First-principles data

GW (G₀W₀@PBEsol) gives Hf₂CdCaO₆ [Imm2, no. 44] a calculated band gap Eg of 4.16 eV.

LC-ωPBE gives antifluorite dilithium telluride [Fm3̄m, no. 225] ((001) biaxial strain, ε = -1%) a calculated band gap Eg of 7.27 eV.

B3LYP predicts that 2H-SiC [P63mc] (+4.5% shear strain between [1-100] and [0001]) has a calculated band gap Eg of 3.87 eV. Experimentally, unstrained SiC (2H, P63mc) has a band gap of 3.2 eV.

DFT (LDA) gives NiAs-type SnCu [P63/mmc] (-1.2% biaxial strain in the (10-10) plane) a calculated band gap Eg of 0.00 eV.

SCAN0 predicts that Zn₂Pb₂S₃Te [R3m, no. 160] has a calculated band gap Eg of 1.16 eV.

r²SCAN0 gives NaAu2AlF6 [R-3] (on the lattice of NaAg2AlF6) a calculated band gap Eg of 3.43 eV.

DFT (LDA) predicts that AlRbCl₆ [P1, no. 1] has a calculated band gap Eg of 2.68 eV.

DFT-r2SCAN predicts that gallium orthotantalate [Cmmm, no. 65] (uniaxial [010] strain of +3%) has a calculated band gap Eg of 2.53 eV. When unstrained GaTaO4 (P2/c) is measured, the band gap is 4.61 eV (powder, diffuse reflectance).

MS1 gives AuLaOSe [P4/nmm, no. 129] a calculated band gap Eg of 0.68 eV.

HISS predicts that GaPdLa [Imm2, no. 44] has a calculated band gap Eg of 0.00 eV.

optB88-vdW predicts that Lu3AlC2F4 [Cm] (on the lattice of Lu3ScC2F4) has a calculated band gap Eg of 1.34 eV.

PBEsol+SOC predicts that iron platinum [P4/mmm, no. 123] (using the TaPt cell parameters) has a calculated band gap Eg of 0.00 eV.